First-principles data

InGaPAs in I212121 was studied in HSE06@PBE, where its calculated direct band gap equals 1.129 eV.

MoWO₆ in Pmm2, orthorhombic (+0.75% strain applied along the [001] axis) was studied in HSE06@PBE, where its calculated direct band gap equals 2.272 eV.

Rb2GeSe3 in C2/m (+3% biaxial strain in the (001) plane, other dimensions held) was studied in DFT-LDA, where its calculated direct band gap equals 1.503 eV.

Within HSE06 hybrid DFT, ScGe₂SbSe₅ in P3m1, trigonal (+3% strain applied along the [1-100] axis) is found to have a calculated direct band gap of 1.002 eV.

Within HSE06@PBE, Zn₃Sb₂O₈ in C2/c, monoclinic is found to have a calculated direct band gap of 3.066 eV.

Measurements on unstrained InSb (ZnS type, F-43m) find a band gap of 0.17 eV (298 K). InSb in F-43m (on the lattice of GaSb) was studied in DFT-LDA, where its calculated direct band gap equals 0.933 eV.

In the lab, ZnMgO2 (alloy, P63mc) shows a band gap of 4.5 eV (film). ZnMgO₂ in R-3m, rhombohedral (+4.5% strain applied along the [0001] axis) was studied in GW (G₀W₀@PBEsol), where its calculated direct band gap equals 4.160 eV.

Within HSE06 hybrid DFT, CuLiO in I4/mmm, tetragonal is found to have a calculated direct band gap of 3.117 eV.

GeF₂ in Pnma, orthorhombic ((001)-plane biaxial strain: -1.5%) was studied in PBE0@PBE, where its calculated direct band gap equals 6.330 eV.

ZrHfO₄ in P-3m1, trigonal (strained +6.75% in shear between [1-100] and [11-20]) was studied in DFT (PBE), where its calculated direct band gap equals 4.038 eV.

Within DFT (PBE), Th2S3-type Ti₂O₃ ((001)-plane biaxial strain: +2%) (remark: doubtful: the gap is so narrow that the bands may be crossed or inverted) is found to have a calculated direct band gap of 0.206 eV.

Within DFT (PBE), Zn₃Mg₄O₇ in R3m, rhombohedral ((0001)-plane biaxial strain: -0.5%) is found to have a calculated direct band gap of 2.369 eV.

InScY₂N₄ in R3m, rhombohedral was studied in DFT (PBEsol), where its calculated direct band gap equals 1.424 eV.

As measured, Si (Fd-3m) has a smallest direct gap of 3.4 eV (300 K). Within PBE0, diamond cubic Si is found to have a calculated direct band gap of 3.947 eV.

GeSi2O6 in C2 (+2.4% uniaxial strain along [100]) was studied in r2SCAN meta-GGA, where its calculated direct band gap equals 5.413 eV.

Within DFT (PBE), Zn2ZrTiO6 in C2/m (-1% biaxial strain in the (001) plane) is found to have a calculated direct band gap of 2.486 eV.

A two-dimensional structure of GeSe was studied in HSE06 hybrid DFT, where its calculated direct band gap equals 1.566 eV.

Within revPBE, Cs₂Ge₂Cl₃Br₃ in Cm, monoclinic is found to have a calculated direct band gap of 0.269 eV.

Within GW (G₀W₀@PBE), zinc-blende SiGe ((110)-plane biaxial strain: +2.4%) is found to have a calculated direct band gap of 1.478 eV.

Ge₇Si₃ in R3m, rhombohedral (1 GPa) was studied in GFN1-xTB (tight binding), where its calculated direct band gap equals 0.676 eV.

Within PBE0, Al₃B₄N₇ in Cm, monoclinic (2 GPa) is found to have a calculated direct band gap of 5.290 eV.

Ge₅Si in P3m1, trigonal was studied in DFT-LDA (remark: doubtful: the gap is so narrow that the bands may be crossed or inverted), where its calculated direct band gap equals 0.117 eV.

A two-dimensional structure of GaTlSeTe was studied in HSE06@PBE, where its calculated direct band gap equals 1.999 eV.

When BaSrTi2O6 (alloy, Pm-3m) is measured, the smallest direct gap is 3.96 eV (film, optical transmittance). Within DFT (PBE), BaSrTi2O6 in P4/mmm is found to have a calculated direct band gap of 1.994 eV.

AlInMgO₄ in R3m, rhombohedral (6 GPa) was studied in r2SCAN+D3(BJ), where its calculated direct band gap equals 3.810 eV.

NbLiCl₆ in R-3, rhombohedral (-2.4% strain applied along the [0001] axis) was studied in vdW-DF, where its calculated direct band gap equals 2.038 eV.

ZnCdS₂ in P-4m2, tetragonal (in the unit cell of CdZnSe₂) was studied in LDA (VWN), where its calculated direct band gap equals 0.676 eV.

Within DFT-LDA, half-Heusler MgLiP in F-43m, cubic is found to have a calculated direct band gap of 2.536 eV.

When Mg0.25Zn0.75O (alloy, wurtzite, P63mc) is measured, the band gap is 3.8 eV (film, 300 K, optical absorption). Within DFT (PBEsol), Zn₃MgO₄ in Amm2, orthorhombic (under uniaxial strain of -2.4% in the [010] direction, other dimensions fixed) is found to have a calculated direct band gap of 1.151 eV.

In experiments on GaInP2 (alloy, F-43m), the band gap is 1.9 eV (295 K). CuAu-ordered GaInP₂ was studied in HSE06 hybrid DFT, where its calculated direct band gap equals 1.644 eV.

Na2Hf3Cl8 in R3m (+1.5% biaxial strain in the (11-20) plane) was studied in rev-vdW-DF2, where its calculated direct band gap equals 0.486 eV.

Within HSE06 hybrid DFT, TiSiC2 in P63mc (+1.6% uniaxial strain along [0001]) is found to have a calculated direct band gap of 1.840 eV.